Calculated properties

PdB2SiO6 (R-3) | r2SCAN | average volume per atom: 8.8 Å3/atom
Ag3GaTe4 (silver gallium telluride) (I-42m) | PBEsol | average volume per atom: 29.8 Å3/atom
Ti5Ir (P4/mmm) | HSE06 | average volume per atom: 16.3 Å3/atom
MgCN2 (R-3m) | vdW-DF-cx | average volume per atom: 11.1 Å3/atom
LiAg2TaSe4 (lithium silver tantalum selenide) (Ima2) | r2SCAN | average volume per atom: 27.2 Å3/atom
BaSr3Zr4O12 (barium strontium zirconium oxide) (P-42m) | PET-OMAD-S (machine-learned potential) | average volume per atom: 13.9 Å3/atom
W2Mo2Ni intermetallic (P1), -0.75% biaxial strain in the (001) plane | PBEsol (remark: doubtful: it relaxed to a cell whose proportions differ from the given one's by over 8%) | average volume per atom: 14.6 Å3/atom
Mg4IrPdIn2 intermetallic (P-6m2) | optB88-vdW | average volume per atom: 20.1 Å3/atom
Al2ZnO4 spinel (Fd-3m) | HSE06 | average volume per atom: 9.5 Å3/atom; vs experiment: volume 9.44 Å³/atom (diffraction)
Au3TaSe4 (Ima2) | r2SCAN | average volume per atom: 25.3 Å3/atom
PbSnTe2 (Amm2) | r²SCAN+rVV10 | average volume per atom: 32.6 Å3/atom
ordered ZnAs0.75P1.25 (P1) | HSE06 | average volume per atom: 21.3 Å3/atom
AlIn3Br12 (C2), +1.6% biaxial strain in the (100) plane | HSE06+D3 | average volume per atom: 32.4 Å3/atom
C6H12 (P21/c), at 3 GPa | PET-OMat-S+D3(BJ) (machine-learned potential) | average volume per atom: 6.3 Å3/atom; vs experiment: C6H12 (P21/c) at ambient pressure: volume 8.02 Å³/atom (110 K, diffraction)
BeLi2SiTe4 (Fmm2) | SevenNet-0 (machine-learned potential) | average volume per atom: 27.6 Å3/atom
Hg3S2Se (P-4m2), P-4m2 order with 44% unlike pairs | Stillinger-Weber (force field) | average volume per atom: 26.1 Å3/atom